First-principles data

layered hexagonal AlN, +2.4% strain along [0001], no Poisson relaxation by PBE → energy relative to the unstrained cell 4.272 meV/atom, uniaxial stress, positive in tension 5.637 GPa
Fe2Co2Al2O9 in Pbam by PBE+U → energy of formation -1.95 eV/atom
Ce2Cl3Br3 in Pm, -2.4% uniaxial strain along [010] by PBE → longest distance from Cl to its first shell of neighbours 3.632 Å, mean transverse strain 1.511 %
GaAlO3 in R32 by r2SCAN → mean electron mass 0.34 m_e
VOCl, sheet, strained +1% along both in-plane axes by r2SCAN → mean distance to the nearest neighbour 2.112 Å, height between the outermost atoms 5.180 Å, shortest distance from V to its first shell of neighbours 1.978 Å, longest distance from V to its first shell of neighbours 2.381 Å
ordered PbTi0.5Hf0.5O3 in Pmm2 by LDA (remark: doubtful) → hole mass (harmonic mean over directions) 0.482 m_e
ordered Zr0.5Ti0.5Cu in P4mm by PBEsol (remark: doubtful) → net moment 0.23 μB/atom
Zr4CdAlC2 in P-6m2, -1.5% biaxial strain in the (0001) plane by PBE → strain normal to the (0001) plane 0.826 %
PbAl2 in Immm by LDA → density of states within about 0.2 eV of the Fermi level 0.485 states/eV per atom, mean Fermi velocity 11.99 10⁵ m/s
zinc-blende AlSb, -2.4% [110] uniaxial strain by r2SCAN → volume 29.1 Å³/atom; vs measured: unstrained AlSb (F-43m): volume = 28.86 Å³/atom (diffraction)
SrNiMnAs2 in I-4m2 by r2SCAN → density of states within about 0.2 eV of the Fermi level 0.479 states/eV per atom, spin polarisation near the Fermi level 65.16 %, largest spin moment on one atom 3.646 μB
ordered Ge0.8Si0.2 in R-3m by PBEsol → elastic constant C33 158.9 GPa, elastic constant C44 47.11 GPa, Poisson's ratio (Hill average) 0.210, Vickers hardness (empirical estimate) 7.932 GPa, longitudinal speed of sound in a polycrystal 5.479 km/s, transverse speed of sound in a polycrystal 3.318 km/s
Ti2N2O in Cmc21 by PBEsol → mean electron mass 0.93 m_e
MnVSb2 in P-3m1 by PBEsol → density 7.536 g/cm³, mean distance to the nearest neighbour 2.673 Å, lattice constant a 3.916 Å, lattice constant c 5.796 Å, mean distance from the Sb site to its 6 nearest neighbours 2.686 Å
Cs2PbSnI6 in P4/mmm by revPBE → calculated smallest direct gap 0.872 eV; vs measured: Cs2PbSnI6 (alloy, Pnma): band gap = 1.35 eV (film, optical absorption onset)
WGeO4 in Pnna, biaxially strained by +0.5% in the (010) plane by HSE06@PBE → calculated smallest direct gap 2.446 eV
CuCNTe in R3m by PBEsol → static permittivity 6.1
GeHf2N4 in Pm by PBE (remark: doubtful) → hole mass (harmonic mean over directions) 2.149 m_e
Ba2ScTaO6 in P4/mmm by MS2 (remark: doubtful) → mean electron mass 0.45 m_e
ordered In0.25Ga0.75As0.75Sb0.25 in Cm, +1.5% [001] uniaxial strain by r2SCAN → longest distance from As to its first shell of neighbours 2.632 Å, mean transverse strain -0.343 %
ordered In0.5Ga0.5S in R3m, biaxially strained by +2% in the (0001) plane by r2SCAN+D4 → calculated smallest direct gap 0.965 eV
Ti3Nb2C2N3 in R3m, +2.25% biaxial strain in the (0001) plane, other dimensions held by PBE → mean distance to the nearest neighbour 2.199 Å, shortest distance from C to its first shell of neighbours 2.183 Å, longest distance from C to its first shell of neighbours 2.213 Å
ordered AlP0.875As0.125 in Pmm2, +2% [010] uniaxial strain by GFN1-xTB (tight binding) → energy relative to the unstrained cell 2.408 meV/atom, uniaxial stress, positive in tension 1.748 GPa
GaB5N3P3 in P-6m2 by LDA (remark: doubtful: it includes the strain energy of another functional's geometry) → energy of formation 0.04 eV/atom